[DFT (PBEsol)] Ru8Ge2BP (I4mm, #107): volume = 13.4 A^3/atom
[DFT (PBEsol)] wurtzite InN (P63mc), Mg substituting for In, 1 in 18: substitutional energy = -0.10 eV
[WC] TiZrCN (P4/mmm, #123): D(E) averaged from about 0.2 eV below to about 0.2 eV above EF = 0.332 states/eV per atom, mean Fermi velocity ⟨vF⟩ = 6.076 10⁵ m/s
[DFT (LDA)] hafnon (HfSiO4), (110)-oriented surface, 9.4-Å-thick slab (remark: doubtful: it includes the strain energy of another functional's geometry): surface energy σ = 1.77 J m-2
[DFT (r2SCAN)] RuIr2VO8 (Cmm2, #35), point defect Va_O^0 (site 3 of 4), 24-atom simulation cell: D(E) averaged from about 0.4 eV below to about 0.4 eV above EF = 0.443 states/eV per atom, spin polarization near the Fermi level = 11.35 %, total spin magnetic moment of the cell = 3.542 μ_B, maximum spin magnetic moment on a single atom = 0.896 μ_B
[DFT (LDA)] BiSbSeTe2 (C2/m, #12), two-dimensional structure, 3-layer slab: ionization potential = 5.12 eV
[DFT (r2SCAN)] ordered W0.5Mo0.5N (P3m1, #156), point defect B_i^0, 32-atom simulation cell: D(E) averaged from about 0.4 eV below to about 0.4 eV above EF = 0.378 states/eV per atom
[hybrid DFT (HSE06)] MnZnCl4, sheet: maximum spin magnetic moment on a single atom = 4.502 μ_B
[PBE+D3(BJ)] MoSeTe (P63mc, #186), two-dimensional structure, 2-layer slab (remark: doubtful): ionization potential = 4.16 eV
[WC] Bi2Sb2Se3Te3, point defect Se_Sb^0 (3-fold site) in a sheet, 20-atom simulation cell (remark: doubtful): electron work function = 5.30 eV
[hybrid DFT (HSE06)] SnGe2Se3 (P3m1, #156), (11-20)-oriented surface, 6.0-Å-thick slab: CBM depth below vacuum = 4.02 eV
[DFT (r2SCAN)] Zr6CN5 (P-3m1), neutral N vacancy (site 1 of 3), 36-atom cell: D(E) averaged from about 0.4 eV below to about 0.4 eV above EF = 0.283 states/eV per atom
[DFT (PBE)] defect stannite ZnIn2Se4 (I-42m): calculated bandgap = 0.84 eV [measured: ZnIn2Se4 (I-42m): band gap 1.82 eV (film, 293 K, optical absorption)]
[PET-MAD-S 1.6 (machine-learned potential)] GeSi3C3Sn (Pmm2, #25), point defect Vac_C^0 (3-fold site), 32-atom supercell, referenced to the pure elements: energy of formation = 2.15 eV
[DFT (PBE)] Fe4AsP (P4mm), Sn substituting for As, 1 in 4 (remark: not the ground state): D(E) averaged from about 0.4 eV below to about 0.4 eV above EF = 0.967 states/eV per atom, total spin magnetic moment of the cell = 25.91 μ_B, maximum spin magnetic moment on a single atom = 2.480 μ_B
[DFT (PBE)] Cu2ZnSnS4 (I-42m, #121): a = 5.468 Å, lattice parameter c = 10.95 Å [measured: a = 5.427, c = 10.848 Å (kesterite, powder, X-ray diffraction)]
[DFT (PBEsol)] Ti4V4Mn4Fe3Co (I4mm, #107): D(E) averaged from about 0.4 eV below to about 0.4 eV above EF = 0.615 states/eV per atom, E_mix (ref. TiVMnFe and TiVMnCo, both P4mm) = 0.608 meV/atom
[hybrid DFT (HSE06)] MgCdSe2O8 (C2/m, #12): calculated bandgap = 4.15 eV
[DFT (LDA)] C2As2Te (P-3m1, #164), two-dimensional structure, layer number N = 1: D(E) averaged from about 0.2 eV below to about 0.2 eV above EF = 0.246 states/eV per atom
[DFT (PBEsol)] Ni2GaAl2 (P3m1, #156), (11-20)-oriented surface, 6.0-Å-thick slab: electron work function = 4.73 eV
[SevenNet-l3i5 (machine-learned potential)] W3SiGe5 (Fmm2, #42): volume = 15.1 A^3/atom
[MACE-MPA-0+D3(BJ) (machine-learned potential)] HfSSe (Cm, #8), two-dimensional structure, layer number N = 1: cleaving energy = 0.43 J m-2
[DFT (PBEsol)] ordered Cd0.25Mg0.75Te (Pm, #6): electron effective mass m* = 0.15 m_0
[DFT (PBEsol)] Ba2HfZrO6 (Fm-3m, #225), point defect Zr_Hf^0, 40-atom simulation cell: mean radial shift ⟨Δr⟩ of the defect's first neighbours (negative if inward) = 0.011 Å, maximum atomic displacement in the host lattice = 0.011 Å
[DFT (r2SCAN)] HfNbCN (R3m, #160), point defect Zr_Nb, 1-in-7 replacement: D(E) averaged from about 0.4 eV below to about 0.4 eV above EF = 0.286 states/eV per atom
[DFT (PBEsol)] HfTiO4 (P21212), (010) surface, 5.1 Å film: CBM depth below vacuum = 3.71 eV
[HSE06@PBE] PbI2 (P63mc, #186), two-dimensional structure, 4-layer slab: calculated Eg^dir = 2.896 eV [measured: bulk PbI2 (4-layer polytype, P63mc): band gap 2.54 eV (1.5 K)]
[DFT (PBE)] Ti2FeCo2Ga (Cmcm, #63): E_form = -0.37 eV atom⁻¹
[DFT (LDA)] Sn2GeSeTe2 (P3m1, #156), (11-20)-oriented surface, 6.4-Å-thick slab: calculated Eg^dir = 0.549 eV
[hybrid DFT (HSE06)] TaVO5 (P21/m), (010) surface, 5.6 Å film: ionization potential = 7.97 eV
[DFT (PBEsol)] zinc-blende ZnS, point defect H_i^0, 32-atom simulation cell: total spin magnetic moment of the cell = 0.926 μ_B, maximum spin magnetic moment on a single atom = 0.200 μ_B
[DFT (PBE)] tetragonal rutile SnO2, point defect Si_Sn, 1-in-8 replacement: a = 4.760 Å, lattice parameter c = 3.164 Å, doped-site bond distance d_avg, averaged over the 6 nearest neighbours = 1.869 Å, ΔV/V (per-atom volumes) = -4.719 %